We ran DFT (PBE) on Na5ClBr4 (I4/mmm) and found that its V/N is 26.7 Å³/atom.

When orthorhombic In4SbBi3 (Amm2, no. 38) (-1.6% strain applied along the [010] axis) is calculated with SevenNet-l3i5 (machine-learned potential), the V/N is 31.0 Å³/atom.

When orthorhombic LuAlHfO5 (Amm2, no. 38) (pressurized to 4 GPa) is calculated with DFT (r2SCAN), the V/N is 12.7 Å³/atom.

We ran rigid-ion Morse (force field) on orthorhombic SrTiO3 (Amm2, no. 38) (remark: doubtful) and found that its V/N is 12.1 Å³/atom. In experiments on SrTiO3 (Pm-3m), the volume is 11.91 Å³/atom (diffraction).

When orthorhombic Fe4Co3Pt (Cmmm, no. 65) (-2% strain applied along the [010] axis) is calculated with DFT (PBEsol), the V/N is 11.6 Å³/atom.

When monoclinic InGaAlSb3 (Cm, no. 8) (Cm atomic arrangement with 57% mixed pairs) is calculated with DFT (PBEsol), the V/N is 30.8 Å³/atom.

We ran GFN1-xTB (tight binding) on rhombohedral Sn3GeSi (R3m, no. 160) ((0001) plane strained biaxially by -1%) and found that its V/N is 28.8 Å³/atom.

When hexagonal CdO (P63/mmc, no. 194) is calculated with DFT (PBEsol), the V/N is 13.2 Å³/atom. In experiments on CdO (Fm-3m), the volume is 12.94 Å³/atom (diffraction).

When cubic CaTiO3 is calculated with DFT (PBE), the V/N is 11.8 Å³/atom. As measured, CaTiO3 (Pnma) has a volume of 11.18 Å³/atom (298 K, diffraction).

When ZrTi2NbSi8 (Pm) (+2% uniaxial strain along [100]) is calculated with DFT (PBE), the V/N is 15.3 Å³/atom.

We ran MACE-MPA-0 (machine-learned potential) on stannite Cu2CoSiS4 and found that its V/N is 17.7 Å³/atom. In experiments on Cu2CoSiS4 (I-42m), the volume is 17.87 Å³/atom (diffraction).

We ran PET-OMat-S (machine-learned potential) on gamma-ZrH (pressurized to 3 GPa) and found that its V/N is 12.8 Å³/atom. In the lab, ZrH (P42/mmc) at ambient pressure shows a volume of 13.01 Å³/atom (diffraction).

We ran Stillinger-Weber (force field) on Zn5S2Se2Te (R3m) (+2.4% biaxial strain in the (10-10) plane) and found that its V/N is 23.6 Å³/atom.

We ran GFN1-xTB (tight binding) on CSi2 (P3m1) and found that its V/N is 14.4 Å³/atom.

We ran DFT (LDA) on TiS2 (P-3m1) and found that its V/N is 17.3 Å³/atom. In experiments on TiS2 (P-3m1), the volume is 19.14 Å³/atom (diffraction).

We ran DFT (PBE) on trigonal AgInBr2 (P-3m1, no. 164) ((0001) plane strained biaxially by +1.5%) and found that its V/N is 30.7 Å³/atom.

We ran rev-vdW-DF2 on triclinic SnGeS2 (P1, no. 1) and found that its V/N is 22.8 Å³/atom.

When monoclinic Ni3In2Sb2 (Cm, no. 8) ((010) plane strained biaxially by -1.5%) is calculated with DFT (PBE), the V/N is 18.2 Å³/atom.

When tetragonal BaSrGe2O6 (P4/mmm, no. 123) is calculated with SevenNet-0 (machine-learned potential), the V/N is 12.1 Å³/atom.

We ran DFT (r2SCAN) on RuPdNi2Ge4 (Pm) (+0.5% biaxial strain in the (001) plane) and found that its V/N is 14.5 Å³/atom.

When Cu2InGaO4 (P-3m1) is calculated with PBEsol+U, the V/N is 12.5 Å³/atom.

When tetragonal Cu (I4/mmm, no. 139) is calculated with GFN1-xTB (tight binding), the V/N is 14.1 Å³/atom. In experiments on Cu (Fm-3m), the volume is 11.83 Å³/atom (diffraction).

When monoclinic Ge2Sc2Te5 (Cm, no. 8) is calculated with MACE-MPA-0 (machine-learned potential), the V/N is 29.8 Å³/atom.

When rhombohedral Ag2I3 (R-3c, no. 167) (pressurized to 3 GPa) is calculated with GFN1-xTB (tight binding), the V/N is 30.5 Å³/atom.